Computed values

HfZrGe2Si2 in F222
functional: PW91
remark: doubtful: it includes the strain energy of another functional's geometry
energy relative to the composition-weighted average of ZrGeSi and HfGeSi in their F222 forms: -0.622 meV/atom

trigonal FeCoNi in #156
functional: PW91
magnetic moment per atom: 1.7 Bohr magnetons per atom
measured: Fe0.333Co0.333Ni0.333 (alloy, Fm-3m): saturation moment per atom = 1.702 μB (5 K, SQUID magnetometry)

orthorhombic Al2Cu in #71, (001) surface, 16.6 Å thick layer
functional: PBE
remark: doubtful: it includes the strain energy of another functional's geometry
E_surf: 0.9 J/m^2

trigonal GaBSb2 in #156
functional: PBEsol
volume: 23 Å³/atom

Sn2GePb in P3m1
functional: PBE
average DOS within approximately ±0.2 eV of the Fermi level: 0.238 states/eV per atom
mean Fermi velocity ⟨vF⟩: 4.001 10⁵ m/s

tetragonal BaCu2As2 in #139
functional: r2SCAN+D3(BJ)
heat of formation: -0.6 eV per atom

trigonal Ga3PAsSb in #156
functional: PBEsol
unit-cell edge length a: 4.057 Å
unit cell dimension c: 9.967 Å
D_calc: 5.106 g/cm³
average distance from each atom to its closest neighbor: 2.438 Å
minimum interatomic distance: 2.346 Å

monoclinic TiTaSi4 in #12, (110) surface, 3.4 Å thick layer
functional: PBEsol
average distance from each atom to its closest neighbor: 2.439 Å
vertical distance between the film's topmost and bottommost nuclei: 2.603 Å
minimum interatomic distance: 2.378 Å

RhCo in Pmmn, (100) surface, 9.1 Å film
functional: LDA
magnetic moment per atom: 0.9 Bohr magnetons per atom

monoclinic MnNiCl2I2 in #8
functional: LDA
maximum spin magnetic moment on a single atom: 4.458 Bohr magnetons

SnSi5N8 in Pm, O substituting for N (site 4 of 8), 4.17% O
functional: r2SCAN
total spin magnetic moment of the cell: 1 Bohr magnetons
maximum spin magnetic moment on a single atom: 0.258 Bohr magnetons

t-BaSnF4
functional: PET-MAD-S 1.6+D3(BJ) (machine-learned potential)
volume: 17 Å³/atom

trigonal SnO2 in #152, (0001) surface, 6.3 Å thick layer
functional: LDA
E_surf: 1.3 J/m^2

WTiN2 in P-3m1
functional: SevenNet-0 (machine-learned potential)
heat of formation: -1.0 eV per atom

tetragonal ordered Cd0.2Zn0.8Te in #119, (100) surface, 4.4 Å thick layer
functional: PBE
ionization potential (IP): 5.3 eV

tetragonal Pt5CdAs in #123, P dopant on an As site (P_As), 1 of 4 replaced
functional: PET-OMAD-S (machine-learned potential)
ΔE_sub: -0.9 eV

TiFe, (110)-oriented film, film thickness ~8 Å
functional: PBEsol
unit-cell edge length a: 2.917 Å
b lattice parameter: 4.125 Å
average distance from each atom to its closest neighbor: 2.456 Å
thickness between the outermost atoms: 6.208 Å

monoclinic Si2GeN4 in #11, neutral Ge antisite on the Si site (Ge_Si) (site 1 of 2), supercell size: 28 atoms, reference: pure elements
functional: r2SCAN
formation enthalpy: 2.7 eV

tetragonal TiCrN2 in #123, neutral Cr vacancy defect (Vac_Cr), supercell size: 32 atoms, reference: pure elements
functional: PET-OMat-S (machine-learned potential)
formation enthalpy: 0.1 eV

W, (110) surface, 6.7 Å thick layer
functional: WC
remark: doubtful: it includes the strain energy of another functional's geometry
E_surf: 3.6 J/m^2
measured: W (Im-3m): mean surface energy = 2.8 J/m² (solid-vapor surface)

rhombohedral Bi2Se3 in R-3m, sheet, 1 layer
functional: PBE+D3(BJ)
effective mass of electrons: 0.11 m0

trigonal Ge2Si3C3Sn2 in #156, Sb dopant on a Sn site (Sb_Sn) (3-fold site), 1 of 6 replaced
functional: r2SCAN
unit-cell edge length a: 3.615 Å
unit cell dimension c: 14.92 Å
doped-site bond distance d_avg, averaged over the 3 nearest neighbours: 2.204 Å
per-atom volume change ΔV/V0: 0.635 %

monoclinic Sb2S3 in #12, 2D slab, 2 monolayers
functional: LDA
electron affinity: 5.1 eV

Ag, (111) surface, 4.8 Å thick layer
functional: SCAN
electron work function: 4.7 eV
measured: work function = 4.6 eV (single crystal, (111) face, UPS secondary electron cutoff)

monoclinic SiSe2 in #15
functional: PBE+D3(BJ)
unit-cell edge length a: 11.14 Å
b lattice parameter: 5.859 Å
unit cell dimension c: 5.838 Å

wurtzite GaP in #186, (10-10) surface, 6.7 Å thick layer
functional: PBE
average distance from each atom to its closest neighbor: 2.322 Å
vertical distance between the film's topmost and bottommost nuclei: 4.948 Å
minimum interatomic distance: 2.281 Å

cubic NiAs2, neutral Ni vacancy defect (Vac_Ni), arsenic-rich, 24 atoms/cell
functional: r2SCAN
remark: doubtful: it includes the strain energy of another functional's geometry
formation enthalpy: 2.5 eV

trigonal Hf2ZrC3 in #164, (10-10) surface, 11.3 Å thick layer
functional: PBEsol
average DOS within approximately ±0.2 eV of the Fermi level: 0.482 states/eV per atom

cubic ordered Cd0.75Zn0.25Se in #215, S dopant on a Se site (S_Se), 1 of 16 replaced
functional: PET-OMat-S (machine-learned potential)
ΔE_sub: 0.0 eV

Janus SnSSe in #156, 2D slab, 3 monolayers
functional: PBE+D3(BJ)
remark: doubtful
electron affinity: 5.0 eV

Zr2Ti2NbN5 in C2/m
functional: PET-MAD-S 1.6 (machine-learned potential)
shear modulus (VRH average): 131.9 GPa
isotropic Young's modulus in the Voigt–Reuss–Hill (VRH) scheme: 332.8 GPa

monoclinic SnGe2N4 in #11
functional: HSE06@PBE
calculated E_gap: 2.5 eV